Task: estimate the WC result for the (1 1 1) face of cubic BaF₂ (7.2 Å film).
Answer: ionization potential 6.92 eV

Task: estimate the HSE06 result for the (101̄0) face of wurtzite AlN (5.4 Å film).
Answer: ionization potential 6.48 eV
In the lab, AlN (P63mc) shows an ionisation energy of 9.5 eV (air-exposed epitaxial film, unchanged after sputter and anneal, synchrotron ARUPS).

Task: estimate the LDA result for the (112̄0) face of trigonal CaBe₂As₂ (P3̄m1) (11.4 Å film).
Answer: ionization potential 4.13 eV

Task: estimate the PBEsol result for the (112̄0) face of trigonal GaAl₂PAs₂ (P3m1) (5.9 Å film).
Answer: ionization potential 5.37 eV

Q: What does LAK give for a sheet of MnBi2Te4?
A: The ionization potential is 4.99 eV.

Q: What does LAK give for the (112̄0) face of hexagonal NaBeAs (P6₃/mmc) (3.8 Å film)?
A: The ionization potential is 4.42 eV.

Task: estimate the PBEsol result for the (0 1 0) face of lautite (CuAsS) (5.6 Å film).
Answer: ionization potential 4.96 eV

Q: What does LDA give for the (1 1 0) face of cubic CaH₂ (Fm3̄m) (5.7 Å film)?
A: The ionization potential is 3.29 eV.

Task: estimate the LDA result for the (1 0 0) face of beta-Ga₂O₃ (C2/m) (17.9 Å film).
Answer: ionization potential 7.38 eV

Task: estimate the PBE+D3(BJ) result for a sheet of Al2SeS.
Answer: ionization potential 5.94 eV

Task: estimate the PBE result for the (112̄0) face of wurtzite AlSb (6.6 Å film).
Answer: ionization potential 5.03 eV
Experiment gives AlSb (phase not stated) an ionisation energy of 5.22 eV (photothreshold).

Task: estimate the PBE result for the (0 0 1) face of rock-salt AgCl (5.6 Å film).
Answer: ionization potential 5.83 eV
In the lab, AgCl (Fm-3m) shows an ionisation energy of 6 eV (photoemission threshold).

Q: What does HSE06 give for a two-dimensional (2D) nanosheet of HfSSe?
A: The ionization potential is 6.13 eV.

Task: estimate the PBE result for the (1 1 0) face of orthorhombic Ta₂O₅ (Cmmm) (3.7 Å film).
Answer: ionization potential 6.79 eV

Task: estimate the PBE0@PBE result for the (0001) surface of beta-Si3N4 (P63/m) (4.4 Å film).
Answer: ionization potential 7.14 eV

Task: estimate the r2SCAN result for the (0001) surface of hexagonal Na3Bi (P63/mmc) (9.6 Å film).
Answer: ionization potential 2.91 eV

Q: What does PBEsol give for the (0 0 1) face of monoclinic CdSe₂O₅ (C2/c) (10.4 Å film)?
A: The ionization potential is 6.62 eV.

Task: estimate the PBE0@PBE result for a sheet of SnPb3O4 (I4mm) (1 layer) (remark: doubtful).
Answer: ionization potential 5.34 eV

Q: What does r2SCAN give for the (1 1 1) face of cuprite Cu₂O (4.9 Å film)?
A: The ionization potential is 5.24 eV.
Measurements on it find an ionisation energy of 5.78 eV ((111) face, 90 K, 6 eV laser photoemission).

Task: estimate the PBE result for the (10-10) surface of wurtzite InP (P63mc) (7.3 Å film).
Answer: ionization potential 5.21 eV
As measured, InP (F-43m) has an ionisation energy of 5.85 eV.

Q: What does r2SCAN+rVV10 give for a two-dimensional (2D) nanosheet of monoclinic Bi₅SbSeTe₈ (Cm) (1 layer)?
A: The ionization potential is 5.41 eV.

Q: What does PBE give for the (1 0 0) face of N-melilite (Y₂Si₃N₄O₃) (3.8 Å film)?
A: The ionization potential is 5.04 eV.

Task: estimate the PBE+D4 result for the (0 1 0) face of monoclinic InAl₂PAs₂ (Cm) (4.1 Å film).
Answer: ionization potential 5.50 eV

Q: What does PBE+D3(BJ) give for a sheet of tetradymite (Bi2Te2S) (R-3m) (1 layer)?
A: The ionization potential is 5.38 eV.